formula & space group & case & functional & result & measured \\
\hline
tetragonal Tl$_4$HgTe$_3$ & I4/mcm, No. 140 & - & r²SCAN+rVV10 & density 9.49 g/cm³; energy above competing phases 36 meV/atom; cohesive energy 2.46 eV/atom; states at Fermi level 0.25 per eV per atom & - \\
delafossite LuAgO2 & R-3m & - & DD-RSH-CAM with spin-orbit coupling & calculated excess of the least direct gap over the band gap by DD-RSH-CAM 1.02 eV & - \\
GeH3AsO6 & P63 & - & r²SCAN+rVV10 & calculated band gap 4.20 eV & - \\
AgYTe2 & P-421m & - & r²SCAN & density 6.27 g/cm³; energy above competing phases 1 meV/atom; cohesive energy 3.98 eV/atom & density = 6.45 g/cm³ (tetragonal, AgGdTe2 type, X-ray) \\
α-lithium gallium oxide & - & - & r²SCAN & volume 8.8 Å³/atom & LiGaO2 (Pna21): volume = 10.75 Å³/atom (diffraction) \\
half-Heusler VRuSb & - & temperature: 300 & Boltzmann equation in PET-MAD, on a structure that the potential relaxed and DFT didn't & mean lattice thermal conductivity at 300 K by the Boltzmann equation in a learned potential 12.16 W/(m K); lattice thermal conductivity in its best direction at 300 K by the Boltzmann equation in a learned potential 12.16 W/(m K); lattice thermal conductivity in its worst direction at 300 K by the Boltzmann equation in a learned potential 12.16 W/(m K); ratio of the best direction's lattice thermal conductivity to the worst's at 300 K by the Boltzmann equation in a learned potential 1.00; mean lattice thermal conductivity with one isotope of each element at 300 K by the Boltzmann equation in a learned potential 12.36 W/(m K); mean width of the phonons, as a share of their frequency, at 300 K by the Boltzmann equation in a learned potential 0.8 % & - \\
LiIn2 & F-43m & - & anisotropic Eliashberg theory in PBEsol & superconducting temperature by anisotropic Eliashberg theory 1.1 K & - \\
LaCuIn & P-62m & - & r²SCAN & calculated band gap 0.00 eV & - \\
cubic Sc$_2$TcAl & Fm-3m, No. 225 & - & r²SCAN & density 4.96 g/cm³; energy above competing phases 31 meV/atom; cohesive energy 4.87 eV/atom; states at Fermi level 0.49 per eV per atom & - \\
monoclinic Cs$_4$Zr$_3$Se$_{14}$ & C2/c, No. 15 & - & r²SCAN+rVV10 & change of the mean refractive index with pressure 83.04 10⁻³ per GPa; largest acousto-optic figure of merit for longitudinal sound 233.39 10⁻¹⁵ s³/kg; largest Brillouin figure n⁷p²/ρv 2172.8 10⁻⁹ m² s/kg & - \\
2H-tungsten diselenide & - & - & HSE & calculated least direct gap 1.91 eV & smallest direct gap = 1.71 eV (2H, 77 K, A exciton transition energy, exciton binding not added) \\
Li8ThO6 & R-3 & - & HSE & calculated band gap 6.04 eV & - \\